First-principles data

Task: estimate the HSE06@PBE result for trigonal AlGaN2 (P3m1, #156).
Answer: calculated band gap 3.99 eV

Task: estimate the PBE+D3(BJ) result for orthorhombic ZnSnCd2O4 (Amm2, #38) (under 8 GPa).
Answer: lattice constant b 6.887 Å, density 7.639 g/cm³, mean distance to the nearest neighbour 2.142 Å, shortest distance from O to its first shell of neighbours 2.038 Å and change in volume -7.349 %

Task: estimate the DFT (PBE) result for trigonal Zn2CdMg3O6 (P3m1, #156) (-0.5% uniaxial deformation along [11-20]).
Answer: mean electron effective mass 0.28 m_e

Task: estimate the PBE+U result for monoclinic MnCr2Cu3O6 (C2/m, #12).
Answer: net magnetic moment 0.83 μB/atom

Q: What does DFT (PBEsol) give for LaRh3 (R-3m) (+2% uniaxial strain along [11-20])?
A: The lattice constant c is 26.21 Å, the density is 10.50 g/cm³, the mean distance to the nearest neighbour is 2.718 Å, the shortest distance from Rh to its first shell of neighbours is 2.598 Å, the longest distance from Rh to its first shell of neighbours is 2.723 Å and the mean transverse strain is -0.734 %.
In experiments on unstrained LaRh3 (R-3m), a = 5.326, c = 26.46 Å (diffraction).

Q: What does DFT (r2SCAN) give for Cu6AlGe (Pmm2) (-2% biaxial strain in the (100) plane)?
A: The volume is 11.9 Å³/atom.

Task: estimate the revPBE result for hexagonal Y2MgTe4 (P-6m2, #187) (-1% equibiaxial strain in (0001)).
Answer: hole mass (harmonic mean over directions) 0.746 m_e, energy relative to the unstrained cell 1.446 meV/atom and mean in-plane stress, positive in tension -0.542 GPa

Q: What does optB86b-vdW give for hexagonal TiN (P63/mmc, #194)?
A: The calculated band gap is 0.00 eV.
Experiment gives TiN (rock-salt (B1), Fm-3m) a band gap of 0 eV (a metal, no gap).

Task: estimate the DFT (PBEsol) result for rhombohedral AlGaO3 (R-3c, #167) (remark: without LO-TO splitting).
Answer: highest zone-center phonon frequency 711 cm-1

Q: What does revPBE give for alpha-quartz SiO2 (P3121) (+1.2% biaxial strain in the (0001) plane) (remark: doubtful)?
A: The hole mass (harmonic mean over directions) is 3.438 m_e.

Q: What does optB88-vdW give for trigonal GeBi3SbSe7 (P3m1, #156)?
A: The volume is 28.1 Å³/atom.

Task: estimate the EAM (force field) result for monoclinic CuAgCo2 (P2/m, #10) (+2.25% equibiaxial strain in (001)).
Answer: energy relative to the unstrained cell 9.464 meV/atom and mean in-plane stress, positive in tension 4.920 GPa

Q: What does DFT (PBEsol) give for Ti (Im-3m)?
A: The density is 4.833 g/cm³, the mean distance to the nearest neighbour is 2.775 Å, the lattice constant a is 3.204 Å and the shortest distance from Ti to another atom is 2.775 Å.
When it is measured, the density is 4.32 g/cm³ (β, bcc, high-temperature phase, actual measurement temperature unclear) and a = 3.32 Å (bcc).

Task: estimate the PET-OMAD-S (machine-learned potential) result for fluorite MgF2.
Answer: volume 10.0 Å³/atom
In experiments on MgF2 (P42/mnm), the volume is 10.87 Å³/atom (diffraction).

Task: estimate the DFT (PBEsol) result for Sr2LaTaO6 (Pmm2).
Answer: calculated band gap 2.38 eV

Q: What does DFT (PBEsol) give for RbKNb2O6 (P4/mmm)?
A: The lowest optical phonon at the zone centre (negative if imaginary) is -224.2 cm⁻¹.